Computed values

DFT (PBE) gives trigonal HfNb₂CN₂ [No. 164] (remark: doubtful: it includes the strain energy of another functional's geometry) a formation energy of -1.12 eV per atom.
rVV10 gives GeIn2Sb2Te7 [P3m1] a lowest optical phonon at the zone centre (negative if imaginary) of -32.66 cm⁻¹.
DFT-LDA predicts that WNbSe2Te2 [P3m1] (+1.6% biaxial strain in the (0001) plane, other dimensions held) (remark: doubtful) has a density of states within about 0.4 eV of the Fermi level of 0.473 states/eV per atom.
PET-OMat-S (machine-learned potential) gives hexagonal Ta₂NbC₃ [No. 189] a volume of 12.3 Å³ per atom.
PBE+D3(BJ) gives rhombohedral InSbSeTe₂ [No. 160] (-1.5% biaxial strain parallel to (0001)) a lattice constant a of 4.124 Å, a lattice constant c of 29.24 Å, a density of 6.603 g/cm³, a mean distance to the nearest neighbour of 2.917 Å, a shortest distance from In to its first shell of neighbours of 2.867 Å and a longest distance from In to its first shell of neighbours of 2.927 Å.
DFT-LDA gives In2GaAsSb2 [P3m1] a volume of 29.7 Å³ per atom.
MS2 gives Na2TaNbO6 [R-3] a formation energy of -2.63 eV per atom.
PET-OMat-S (machine-learned potential) gives hexagonal NaSb₃O₉ [No. 191] (-1% biaxial strain parallel to (0001)) an energy relative to the unstrained cell of 3.432 meV/atom and a mean in-plane stress, positive in tension of -3.781 GPa.
DFT (PBEsol) predicts that hexagonal RuTiCN [No. 186] (keeping the RuCrCN lattice) has a density of states within about 0.2 eV of the Fermi level of 0.434 states/eV per atom.
PET-MAD-S 1.6 (machine-learned potential) predicts that rhombohedral K₄HgAs₂ [No. 166] has a volume of 38.1 Å³ per atom. As measured, it has a volume of 37.93 Å³/atom (diffraction).
PET-OMAD-S (machine-learned potential) predicts that a nanosheet of NbS₂ (remark: without LO-TO splitting) has a highest zone-center phonon of 386 cm⁻¹.
DFT (PBE) predicts that hexagonal Mo₃ReS₈ [No. 187] (at 6 GPa) has a density of states within about 0.4 eV of the Fermi level of 0.240 states/eV per atom.
DFT (PBEsol) gives chalcopyrite ZnSiAs₂ [No. 122] a calculated band gap of 1.03 eV. In experiments on it, the band gap is 1.7 eV (chalcopyrite, 298 K).
DFT (PBEsol) gives trigonal In₄Al₂P₃Sb₃ [No. 156] (ε_[0001] = +0.75%, uniaxial) a mean transverse strain of -0.171 %.
DFT (r2SCAN) predicts that rhombohedral LuGa₂AlO₆ [No. 146] has a calculated band gap of 3.84 eV.
PBE+U gives hexagonal Fe₂Se₃O₉ [No. 176] a volume of 15.4 Å³ per atom. Measurements on it find a volume of 14.04 Å³/atom (293 K, diffraction).
PBE+U gives monoclinic Fe₂Co₃O₅ [No. 12] a calculated gap between filled and empty bands at the mesh's k-points, which can be wider than the band gap (0 if under 0.1 eV) of 1.20 eV.
DFT (PBEsol) predicts that hexagonal NaLiO [No. 194] has a calculated smallest direct gap of 2.742 eV.
DFT (PBEsol) predicts that hexagonal ThMn₂ [No. 194] (alternating spin-up and spin-down (112̄0) planes) has a magnetic moment of 0.07 μB per atom.
DFT (PBE) gives orthorhombic Ga₃AlP₂Sb₂ [No. 38] (keeping the Ga₃AlP₂As₂ lattice) a mean distance to the nearest neighbour of 2.388 Å and a mean distance from the Sb site to its 4 nearest neighbours of 2.534 Å.
DFT-LDA predicts that PbCd3Se4 [Cm] (+1.2% biaxial strain in the (100) plane) has a longest distance from Cd to its first shell of neighbours of 2.802 Å and a strain normal to the (100) plane of -0.979 %.
DFT (PBE) predicts that Mn3Al [Fm-3m] (remark: not the ground state; doubtful) has a magnetic moment of 0.65 μB per atom.
MACE-MPA-0 (machine-learned potential) gives hexagonal W₂Mo₃N₅ [No. 187] (ε_[0001] = +2.4%, uniaxial) a volume of 10.0 Å³ per atom.
DFT-LDA gives monoclinic W₂Mo₂SSe₇ [No. 6] a hole mass (harmonic mean over directions) of 0.911 m_e.